Cr [Im-3m] | DFT (r2SCAN) | atomic volume 13.0 Å^3/atom; vs expt.: volume 11.99 Å³/atom (diffraction)
hexagonal TiCoGe (titanium cobalt germanide) [P-62m] | DFT (r2SCAN) | enthalpy of formation -0.57 eV per atom
trigonal Ca<sub>3</sub>Al<sub>7</sub>Si<sub>5</sub> (calcium aluminum silicide) [P31m] | DFT (r2SCAN) | energy relative to competing phases 68 meV/atom | density of states at the Fermi level 0.24 per eV per atom
trigonal (COS)(PF<sub>5</sub>)<sub>7</sub> [P3m1] | r2SCAN+rVV10 | bulk modulus B 12 GPa